First-principles data

According to r2SCAN, Mg2ZnO3 (Cmc21) has a mean phonon frequency (Mg) of 360 cm-1, a mean phonon frequency (Zn) of 186 cm-1 and a mean phonon frequency (O) of 452 cm-1.
At the r2SCAN+rVV10 level, rhombohedral manganese thiophosphate (MnPS3) (R-3) (at 600 K) shows a frequency below which heat is carried in 100 nm grains (50%) of 58 cm-1 and a frequency below which heat is carried in 100 nm grains (90%) of 112 cm-1.
At the r2SCAN level, tetragonal BaPr2MnS5 (I4/mcm) shows a highest phonon frequency of 403 cm-1, a highest longitudinal phonon frequency at gamma of 402 cm-1, a mean phonon frequency of 167 cm-1, a Debye temperature of the mean phonon frequency of 321 K, a widest phonon gap of 77 cm-1 and a zero point energy of 31.1 meV/atom.
At the r2SCAN level, tetragonal BaSrTiO4 (I4mm) shows a strongest Raman line of 551 cm-1, a strongest Raman line percent of area of 42, a strongest Raman line efficiency of 150 ×10⁻⁹ per cm per sr, a total Raman efficiency of 360 ×10⁻⁹ per cm per sr and a mean electronic permittivity of 4.66.
At the HSE06 with spin–orbit coupling level, conduction electrons in triclinic ZnIn2SeS3 (P1) shows a Seebeck coefficient at 600 K (doping 1e+18 per cm³) of -383 μV/K, a Seebeck coefficient at 600 K (doping 1e+19 per cm³) of -195 μV/K and a Seebeck coefficient at 600 K (doping 1e+20 per cm³) of -64 μV/K.
At the r2SCAN level, zinc-blende AlAs (F-43m) shows an electronic permittivity of 8.21, an ionic permittivity of 2.00, a refractive index of 2.87, a birefringence of 0.000, a reflectance below the gap of 0.233 and an electronic polarisability of 7.72 Å³ per formula unit. When it is measured, the electronic permittivity is 8.16 and the refractive index is 2.98 (at 870 nm).
According to HSE06, cubic thulium monobismuthide (TmBi) (Fm-3m) has a undoped Seebeck coefficient with scattering by density of states (300 K) of -1 μV/K, a undoped Seebeck coefficient with scattering by density of states (600 K) of -1 μV/K and a undoped Seebeck coefficient with scattering by density of states (900 K) of 0 μV/K.
According to r2SCAN, BaAg2F8 (I-4) has an electron Frohlich coupling of 15.6 and a mean longitudinal polar phonon of 25 meV.